monoclinic Ti₂O₃(SO₄) (space group C2/m, #12) | r2SCAN+rVV10 | volume per atom: 11.1 Å³/atom
rhombohedral K₂Sb₂Te₃ (space group R-3m, #166) | rev-vdW-DF2 | magnetization M: 0.00 Bohr magnetons per atom
tetragonal Nb₂MoTe₄ (space group P4/m, #83) | r2SCAN+rVV10 | ΔEf: -0.34 eV atom⁻¹
rhombohedral Na₂Co(CO₃)₂ (space group R-3, #148) | r2SCAN+U | modulus of rigidity: 38 GPa | Young modulus: 99 GPa
monoclinic W₄Ge₃ (space group P2₁/m, #11) | r²SCAN | ΔEf: 0.14 eV atom⁻¹
tetragonal TlInO₂ (space group I-42d, #122) | HSE | calculated energy band gap: 2.90 eV
LuMoGe (space group P4/nmm) | r²SCAN | largest atom-resolved magnetic moment: 0.08 Bohr magnetons | magnetisation μ0M: 0.05 T | magnitude of the spin polarization at the Fermi level: 37 % | energy of the lowest non-ferromagnetic order relative to the ferromagnetic state: 5 meV per magnetic atom
monoclinic NiScRhO₅ (space group P2₁/c, #14) | r2SCAN+U | volume per atom: 10.4 Å³/atom
hexagonal KZnSb (space group P6₃/mmc, #194) | r2SCAN+rVV10 | crystal density: 4.12 g/cc | ΔE vs. competing phases: -99 meV/atom | atomisation energy per atom: 2.30 eV atom⁻¹
orthorhombic GeWTe₃ (space group Pnma, #62) | r2SCAN+rVV10 | magnetization M: 0.00 Bohr magnetons per atom
triclinic Mo₂SiO₅ (space group P-1, #2) | r²SCAN | magnetization M: 0.00 Bohr magnetons per atom
YScO3 (space group R3c) | r²SCAN | ΔEf: -3.83 eV atom⁻¹
orthorhombic KBaFeRu₃As₄ (space group Pmm2, #25) | r²SCAN | crystal density: 6.48 g/cc | ΔE vs. competing phases: 39 meV/atom | atomisation energy per atom: 4.38 eV atom⁻¹ | DOS at the Fermi level: 0.46 per eV per atom
monoclinic YAu₃P₂ (space group Cm, #8) | r2SCAN+rVV10 | crystal density: 9.45 g/cc | ΔE vs. competing phases: 91 meV/atom | atomisation energy per atom: 4.39 eV atom⁻¹ | DOS at the Fermi level: 0.22 per eV per atom
ErCoO3 (space group Pnma), (112) surface, no spin | r2SCAN+rVV10 (remark: 4f levels left out) | IP: 5.74 eV
hexagonal TiMnGe (space group P-62m, #189), double counting: fixed, bands: pbesol, kelvin: 600 | PBEsol+DMFT at 600 K with a fixed double counting, paramagnetic | DMFT gap in the paramagnetic phase: 0.0 eV | DFT+DMFT mass enhancement factor: 1.41 | Sommerfeld coefficient γ per formula unit from DMFT: 3.6 mJ/(mol K²) | maximum persistent local magnetic moment along one axis in the paramagnetic state (DMFT): 0.36 Bohr magnetons | largest equal-time local moment along one axis in DMFT: 1.98 Bohr magnetons
hexagonal Mn5Si3 (space group P63/mcm) | r²SCAN | volume per atom: 12.7 Å³/atom; vs measured: volume 12.44 Å³/atom (diffraction)
hexagonal Mn₃Au (space group P6₃/mmc, #194) | r²SCAN | bulk elastic modulus: 101 GPa
Mg5Te4S (space group I-4m2) | diffusion Monte Carlo on cohesion (with LDA's fixed nodes, against r2SCAN+rVV10) | change in cohesive energy on going from DFT to diffusion QMC: -0.08 eV atom⁻¹
tetragonal copper manganese arsenide (space group P4/nmm, #129) | r²SCAN | ΔEf: -0.21 eV atom⁻¹
monoclinic LaBiO₂ (space group P2₁/m, #11), spin-unpolarized | r2SCAN+rVV10 | volume per atom: 22.1 Å³/atom
CuHg3AlO5 (space group Pc) | r2SCAN+rVV10 | ΔEf: -1.20 eV atom⁻¹
cubic KTl₂ScF₆ (space group Fm-3m, #225) | r²SCAN | crystal density: 5.53 g/cc | ΔE vs. competing phases: 21 meV/atom | atomisation energy per atom: 4.52 eV atom⁻¹
FeGe2 (space group Fm-3m), (210) surface | r²SCAN | surface formation energy: 0.84 J m-2
orthorhombic RaBaSiO₄ (space group Pnma, #62) | r²SCAN | magnetization M: 0.00 Bohr magnetons per atom
(0 1 0) monoclinic BeAl₂GeN₄ surface (space group Pc, #7) | r²SCAN | IP: 5.79 eV
orthorhombic manganese orthosilicate (space group Fddd, #70) | r²SCAN | ΔE vs. competing phases: 10 meV/atom
Mg3V2O5 (space group R-3m) | r2SCAN+U | ΔEf: -2.68 eV atom⁻¹
tetragonal copper cobaltite (space group I4₁/amd, #141), element: Co | PBEsol+U+V (U and V by linear response) | Eg (PBEsol+U+V): 2.71 eV; vs measured: CuCo2O4 (spinel, Fd-3m): optical gap 1.38 eV (powder, direct transition, 32 nm crystallites, diffuse reflectance)
tetragonal Co₂Pd₅TlAs₂ (space group I4/mmm, #139) | r²SCAN | volume per atom: 15.5 Å³/atom
monoclinic CaNiScO₄ (space group P2/c, #13) | r2SCAN+U | calculated energy band gap: 1.70 eV
ScTh3P2O3N (space group P21/m) | HSE | calculated lowest direct bandgap: 1.18 eV